Calculations on RhNiCu in P3m1 with PET-OMat-S (machine-learned potential) yield a volume of 12 Å³ per atom.

Calculations on Mn2SbAs in P-3m1 (2 + 2 superlattice) with DFT (PBEsol) yield a volume of 17 Å³ per atom.

With EAM (force field), we obtain for Co$_2$PdPtNi$_2$ in #156 ((2,2) superlattice) a volume of 12 Å³ per atom.

Experimentally, SnO2 (P42/mnm) has a volume of 11.92 Å³/atom (diffraction). Calculations on rutile SnO2 in P42/mnm with PBEsol+U yield a volume of 12 Å³ per atom.

With DFT (PBEsol), we obtain for HgZnTe2 in P3m1 a volume of 31 Å³ per atom.

Calculations on HfZrS$_2$TeSe in #6 ((1,1) superlattice) with PBE+D3(BJ) yield a volume of 25 Å³ per atom.

With MACE-MPA-0+D3(BJ) (machine-learned potential), we obtain for AlGaAs$_2$ in #156 ((2,2) superlattice) a volume of 23 Å³ per atom.

With PBE+D3(BJ), we obtain for Tl2Ga2SSe3 in P3m1 a volume of 27 Å³ per atom.

As measured, Ag (P63/mmc) has a volume of 18.04 Å³/atom (diffraction). Calculations on 4H-Ag with EAM (force field) yield a volume of 17 Å³ per atom.

With PET-OMAD-S+D3(BJ) (machine-learned potential), we obtain for BaSrZnMoO$_6$ in #216 ((1,1) superlattice) a volume of 13 Å³ per atom.

Calculations on PdPtTe$_2$Se$_2$ in #156 ((1,1) superlattice) with SevenNet-l3i5 (machine-learned potential) (remark: doubtful: it relaxed to a cell whose proportions differ from the given one's by over 8%) yield a volume of 24 Å³ per atom.

Calculations on TaNbCN in #25 ((4,4) superlattice) with MACE-MPA-0 (machine-learned potential) yield a volume of 11 Å³ per atom.

Calculations on SrLaPd$_4$Ge$_4$ in #59 ((2,2) superlattice) with PET-OMat-S (machine-learned potential) yield a volume of 20 Å³ per atom.

In experiments on MnCoSi (Pnma), the volume is 12.34 Å³/atom (diffraction). Calculations on MnCoSi in #194 with DFT (PBEsol) yield a volume of 11 Å³ per atom.

With DFT (PBE), we obtain for CoNiCu$_2$ in #156 a volume of 11 Å³ per atom.

Calculations on Zn$_4$S$_2$TeSe in #121 with DFT (PBE) yield a volume of 23 Å³ per atom.

Calculations on Zn2STe in P-4m2 with Stillinger-Weber (force field) yield a volume of 24 Å³ per atom.

As measured, GaP (F-43m) has a volume of 20.24 Å³/atom (diffraction). With MACE-MPA-0+D3(BJ) (machine-learned potential), we obtain for zinc blende GaP in #216 a volume of 20 Å³ per atom.

Calculations on CaSb$_2$ in #63 with r2SCAN meta-GGA yield a volume of 29 Å³ per atom.

With PET-MAD-S 1.6 (machine-learned potential), we obtain for LiScSeS in P3m1 (2 + 2 superlattice) a volume of 23 Å³ per atom.

With DFT-LDA, we obtain for Al$_2$AsP in #160 a volume of 21 Å³ per atom.

With PET-OMAD-S (machine-learned potential), we obtain for Hf$_4$CN$_3$ in #12 a volume of 12 Å³ per atom.

Calculations on Zr2MoWN4 in P-6m2 (1 + 1 superlattice) with PET-MAD-S 1.6 (machine-learned potential) yield a volume of 13 Å³ per atom.

With r2SCAN meta-GGA, we obtain for ThGeTe in I4/mmm a volume of 27 Å³ per atom.

Calculations on CoPtPdNi in Pmmm with MACE-MPA-0 (machine-learned potential) yield a volume of 13 Å³ per atom.

With r2SCAN meta-GGA, we obtain for In$_2$GaAlSb$_2$As$_2$ in #115 ((4,4) superlattice) a volume of 29 Å³ per atom.

With DFT (PBE), we obtain for Y$_2$Ag$_2$MgSn in #156 ((2,2) superlattice) a volume of 24 Å³ per atom.

Calculations on LiAlPBr in #186 with DFT (PBEsol) yield a volume of 24 Å³ per atom.

With AM05, we obtain for Ag$_2$CuAuPd$_2$Sn$_2$ in #6 ((2,2) superlattice) a volume of 17 Å³ per atom.

Calculations on Fe2PtNi in P4/mmm with EAM (force field) yield a volume of 12 Å³ per atom.

Calculations on In$_4$P$_2$SbAs in #115 ((2,2) superlattice) with PET-OMat-S (machine-learned potential) yield a volume of 30 Å³ per atom.

Calculations on SnSi$_3$ in #31 with SevenNet-l3i5 (machine-learned potential) yield a volume of 24 Å³ per atom.